Calculated properties

ScSbSe2Te in R3m, #160 was studied in AM05 (remark: doubtful: the gap is so narrow that the bands may be inverted), where its effective mass of electrons equals 0.72 m₀.
Within AM05, fcc Ni is found to have an average DOS within approximately ±0.4 eV of the Fermi level of 1.497 states/eV per atom, a spin polarisation in the vicinity of the Fermi level of -69.82 % and a largest single-site spin moment (m_max) of 0.685 Bohr magnetons. Measurements on Ni (Fm-3m) find an ordered moment of 0.6 μB (fcc, for Ni, 0 K, neutron diffraction).
A neutral Co-on-Ni antisite defect in NiCo2Si6 in P-3m1, #164 (36-atom supercell, referenced to the pure elements) was studied in PBE, where its formation enthalpy equals -0.17 eV.
The (10-10) surface of ThRh2 in P63/mmc (4.0 Å film) was studied in PBEsol, where its workfunction equals 3.39 eV.
Within r2SCAN+rVV10, the L10 PtPd (101) surface (11.4 Å thick film) is found to have an average DOS within approximately ±0.2 eV of the Fermi level of 1.895 states/eV per atom.
Within HSE06@PBE, the AlPO4 (100) surface in I-4, #82 (5.1 Å thick film) is found to have a calculated band gap of 7.28 eV. When bulk AlPO4 (phase not stated) is measured, the optical gap is 8.1 eV.
Within PBEsol, Al5Ga3As4Sb4 in P3m1, #156 is found to have a cell parameter a of 4.175 Å and a lattice constant c of 27.54 Å.
Within PBEsol, NiPdSi2 in P2_1/m, #11 is found to have a mean atomic volume of 13.2 A^3/atom.
Within r²SCAN, an As-for-Ge substitution in GeSi4C in P3m1, #156 (1 of 4 replaced) is found to have a ΔE_sub of 0.99 eV.
The (001) surface of α-PbF2 in Pnma (3.8 Å film) was studied in r²SCAN, where its surface formation energy equals 0.25 J m⁻².
Within LDA, Bi3SbTe6 in Cm is found to have a calculated band gap of 0.27 eV.
The (100) surface of LiTiO2 in I41/amd (6.1 Å film) was studied in r²SCAN, where its surface formation energy equals 1.11 J m⁻².
Within RPBE+D3, the (010) surface of SnSiO4 in P21/c (6.8 Å film) is found to have a calculated band gap of 2.02 eV.
the perovskite CrYO3 (100) surface (11.0 Å thick film) was studied in PBEsol (remark: not the ground state), where its net magnetic moment μ equals 0.60 μB/atom.
AuZnGe2 in Pmn2_1, #31 was studied in LDA, where its average DOS within approximately ±0.2 eV of the Fermi level equals 0.405 states/eV per atom.
ZnCaCd2Mg2O6 in Cm, #8 was studied in HSE06, where its calculated band gap equals 2.78 eV.
The (010) surface of GaAl3PSb3 in Cm (8.5 Å film) was studied in PBEsol, where its mean NN distance equals 2.505 Å, its film thickness t from the outermost nuclear positions equals 7.306 Å and its shortest interatomic distance equals 2.339 Å.
A sheet of CuI in P4/nmm (5 layers) was studied in PBE+D3(BJ), where its VBM depth below vacuum equals 4.59 eV. When CuI (F-43m) is measured, the ionisation energy is 6 eV (photoemission threshold).
Within rev-vdW-DF2, a Sb-for-Ge substitution in W2GeSi3 in P2/m, #10 (1 of 4 replaced) (remark: doubtful: it includes the strain energy of another functional's geometry) is found to have a ΔE_sub of 2.01 eV.
Within r2SCAN+D3(BJ), a Hf-for-Bi substitution in demicheleite-(Br) (BiSBr) (1 of 8 replaced) is found to have a ΔE_sub of -1.84 eV.
the chalcopyrite MgSiAs2 (110) surface (4.2 Å thick film) was studied in r²SCAN, where its VBM depth below vacuum equals 5.59 eV.
A free-standing 2D crystal of InS in C2/m, #12 (1 monolayer) was studied in HSE06@PBE, where its calculated minimum direct band gap equals 2.968 eV. Experimentally, bulk InS (Pnnm) has a smallest direct gap of 2.44 eV (single crystal, 300 K, optical measurements).
Within PBE, ZnBeO2 in Cm, #8 is found to have an ω_max(Γ) of the simulation cell of 749.9 1/cm and an E_mix (ref. BeO and ZnO, both P63mc) of 49.96 meV per atom.
Within PET-OMat-S (machine-learned potential), the (11-20) surface of WC-type NbN in P-6m2 (10.3 Å film) is found to have a surface formation energy of 2.73 J m⁻².
Within HSEsol, the GaIn2AsP2 (010) surface in Cc, #9 (12.3 Å thick film) is found to have an electron affinity χ of 3.91 eV.
Within CHGNet 0.3.0 (machine-learned potential), alpha-TiO in C2/m is found to have a mean atomic volume of 11.0 A^3/atom. In experiments on it, the volume is 10.80 Å³/atom (diffraction).
Within HSE06@PBE, monoclinic ZrO2 in P2_1/c, #14 is found to have a calculated largest energy gap near the Fermi level of 5.566 eV and a calculated E_LUMO − E_HOMO of 5.566 eV. When it is measured, the band gap is 5.5 eV.
Within PBEsol, a neutral Ga-on-Sb antisite (site 6 of 6) in GaAlSb2 in P3m1 (36-atom cell, from the pure elements) (remark: doubtful: it includes the strain energy of another functional's geometry) is found to have a formation enthalpy of 1.20 eV.
Within PET-OMat-S (machine-learned potential), a Sn-for-Al substitution in AlGaAs2 in Pmn2_1, #31 (1 of 8 replaced) is found to have a ΔE_sub of 1.19 eV.
Within r2SCAN+SOC, MoAs in P6_3/mmc, #194 is found to have an average DOS within approximately ±0.4 eV of the Fermi level of 0.453 states/eV per atom.
Within PET-OMat-S (machine-learned potential), a Bi-for-W substitution in MoWTaN3 in R3, #146 (+0.75% (0001) epitaxial strain, dopant fraction 1/4) is found to have a ΔE_sub of 4.66 eV.
Within PBE, the beta-FeB (001) surface in Pnma, #62 (4.0 Å thick film) is found to have a workfunction of 4.77 eV. Measurements on FeB (Pnma) find a work function of 3.6 eV.